First-principles data

PET-OMat-S (machine-learned potential) gives TiBiSc₂O₆ (R3) a bulk modulus B of 131 GPa. PET-OMAD-S (machine-learned potential) gives TlAlPAs (Pmm2) (remark: without LO-TO splitting) a top zone-centre optical mode of 397 1/cm. PW91 gives CaF2 (P42/mnm) (+2.4% biaxial strain in the (001) plane) a mean atomic volume of 16.6 Å³/atom. Measurements on unstrained CaF2 (Fm-3m) find a volume of 13.59 Å³/atom (298 K, diffraction). HSE06@PBE predicts that LiCa₄GaAs₄ (Cm) (under uniaxial strain of +2.4% in the [001] direction) has a calculated energy gap of 0.82 eV. r2SCAN gives Ge₅Si (P3̄m1) a lattice parameter a of 3.963 Å, a lattice parameter c of 19.64 Å, a ρ_calc of 4.864 g/cm^3, an average nearest-neighbour interatomic distance of 2.426 Å, a shortest Si–X distance (X in the first shell) of 2.412 Å and a longest Si–X distance (X = first-shell neighbor) of 2.419 Å. rigid-ion Morse (force field) gives Ba₂ZrTiO₆ (Amm2) (-1% (100) biaxial strain) (remark: doubtful) a lowest q = 0 optical phonon frequency ν_opt (minus sign if imaginary) of 106.5 1/cm. rev-vdW-DF2 predicts that SnGe3Se2Te2 (Pm) has a mean atomic volume of 26.9 Å³/atom. PBE predicts that Cd₄HgZnS₆ (Cm) has a shortest Hg–X distance (X in the first shell) of 2.577 Å and a longest Hg–X distance (X = first-shell neighbor) of 2.583 Å. HSE06@PBE predicts that ZnSiN₂ (P3m1) (+1.5% (0001) biaxial strain) has a calculated lowest direct band-gap energy E_dir of 2.089 eV. PBE gives WO₃ (P4̄2₁m) a mean atomic volume of 14.3 Å³/atom. In experiments on WO3 (P21/c), the volume is 13.22 Å³/atom (diffraction). rev-vdW-DF2 gives Sn3GeO4 (P21) (-2% biaxial strain in the (010) plane) a lattice parameter a of 3.786 Å, a unit-cell parameter b of 11.81 Å, a lattice parameter c of 6.282 Å, a ρ_calc of 5.825 g/cm^3, an average nearest-neighbour interatomic distance of 2.043 Å and a shortest Ge–X distance (X in the first shell) of 1.930 Å. revPBE gives ordered Fe₂As₀.₅P₀.₅ (P4mm) (-2.4% (001) biaxial strain) a net magnetization of 0.00 μ_B/atom.